Computed values

| Formula | Space group | System | Theory | Remark | Theoretical minimum direct band gap [eV] | lab value |
|---|---|---|---|---|---|---|
| CaP | C2/m | on the lattice of BaP | r2SCAN meta-GGA | doubtful | 0.503 | - |
| LaLuO3 | Pnma | +2% uniaxial strain along [100], other dimensions held | HSEsol | - | 6.129 | LaLuO3 (Pnma): optical gap 5.6 eV (at an unstated temperature, on a single crystal) |
| β-HgS | F-43m | - | revPBE0 | - | 1.142 | HgS (F-43m): optical gap 0.54 eV (film, absorption edge from transmission and reflection) |
| La5YO9 | P3m1 | - | DD-r2SCANH | - | 6.136 | - |
| Ag3ZrF7 | Cm, No. 8 | keeping the Ag3TiF7 lattice | r2SCAN meta-GGA | - | 2.011 | - |
| SrPbSe2 | C2/m, No. 12 | keeping the SrSnSe2 lattice | DFT (PBEsol) | - | 0.679 | - |
| BaMg2SbBi | P3m1, No. 156 | keeping the SrMg2SbBi lattice | DFT-LDA | - | 1.209 | - |
| HfZrN2O | I4mm, No. 107 | under an applied pressure of 9 GPa | r2SCAN0 | - | 4.362 | - |